Calculated properties

- RbAu (Pm-3m), +0.75% biaxial strain in the (001) plane: DFT-PBE static dielectric constant 10
- rhombohedral double perovskite Ba2BiTaO6, uniaxial [1-100] strain of +2%: vdW-DF2 (remark: doubtful: the cells may differ in a second way, such as a distortion that only some of them made, so their differences needn't come from the stated change) calculated smallest direct gap 2.577 eV; vs experiment: Ba2BiTaO6 (R-3): band gap 3.2 eV (film, 40 nm, optical absorption)
- NaNbS2 (P63/mmc): DFT-PBE lattice constant a 3.419 Å, lattice constant c 14.26 Å, density 4.140 g/cm³, mean distance to the nearest neighbour 2.589 Å, shortest distance from Nb to its first shell of neighbours 2.512 Å, longest distance from Nb to its first shell of neighbours 2.512 Å; vs experiment: a = 3.366, c = 14.52 Å (diffraction)
- Ir2Pt2GeSi3 (Pm), +1% (001) biaxial strain: DFT-r2SCAN volume 15 Å³/atom
- FeNiB2 (Cm): DFT-PBEsol calculated band gap 0.0 eV
- kesterite Cu2NiSnSe4, +1% (110) biaxial strain: DFT-PBEsol density of states within about 0.2 eV of the Fermi level 0.710 states/eV per atom, energy relative to the unstrained cell 1.111 meV/atom, mean in-plane stress, positive in tension 0.848 GPa
- GaAlAsSb (P3m1): AM05 calculated band gap 0.4 eV
- LaCu3Pt2 (P6/mmm), +1.6% uniaxial strain along [1-100]: vdW-DF2 density of states within about 0.2 eV of the Fermi level 0.271 states/eV per atom